Computed values

compound	symmetry	system	expt.	theory	remark	result
rhombohedral Mg<sub>2</sub>Ge<sub>2</sub>N<sub>3</sub>Cl<sub>3</sub>	No. 146	under biaxial strain of +2.4% in the (10-10) plane	-	DFT (PBEsol)	doubtful	directional harmonic mean hole mass ⟨1/m<sub>h</sub>*⟩⁻¹ 0.835 m_0
CuGaF4	R-3m	-	-	DFT (PBE)	-	a-axis lattice constant 3.677 Å; unit-cell parameter c 17.59 Å; mass density 5.062 g/cc; mean nearest-neighbour (NN) spacing 2.084 Å
monoclinic SnNiCu<sub>2</sub>	No. 6	+1% uniaxial deformation along [100]	unstrained SnNiCu2 (Fm-3m): volume = 13.26 Å³/atom (diffraction)	DFT (PBE)	-	volume per atom 14.3 Å^3/atom
trigonal WTiS<sub>3</sub>Te	No. 156	-	-	DFT-LDA	-	net magnetic moment μ 0.00 μB per atom
Ti6CN5	C2/m	+2.25% biaxial strain in the (100) plane	-	GFN1-xTB (tight binding)	-	E<sub>strain</sub> 12.12 meV atom⁻¹; mean in-plane stress σ<sub>∥</sub> (positive = tensile) 8.645 GPa
Mg2CdZnO4	P4mm	-	-	MACE-MPA-0 (machine-learned potential)	-	volume per atom 11.1 Å^3/atom
tetragonal AgKTe	No. 129	-	-	RPBE	doubtful: it includes the strain energy of another functional's geometry	ΔH<sub>f</sub> -0.58 eV per atom
cubic ordered Sn<sub>0.125</sub>Si<sub>0.875</sub>	No. 215	+1.5% uniaxial deformation along [110]	-	r2SCAN meta-GGA	-	volume per atom 21.9 Å^3/atom
monoclinic PtZrS<sub>4</sub>	No. 10	under biaxial strain of -4.5% in the (100) plane	-	PET-OMAD-S+D3(BJ) (machine-learned potential)	-	volume per atom 17.4 Å^3/atom
HfV2TiSi8	Cm	on the lattice of HfZr2TiSi8	-	DFT (PBE)	-	calculated VBM–CBM gap 0.00 eV
cubic Ge<sub>5</sub>C<sub>3</sub>	No. 215	-1% uniaxial deformation along [001]	-	DFT (PBE)	-	mass density 5.601 g/cc; mean nearest-neighbour (NN) spacing 2.103 Å; shortest Ge–neighbor distance in the first coordination shell 2.075 Å; distance from germanium to the furthest atom in its first coordination sphere 2.288 Å; average transverse strain 0.276 %
HoAuSn	F-43m	+1% biaxial strain in the (001) plane	-	DFT (PBEsol)	-	net magnetic moment μ 1.23 μB per atom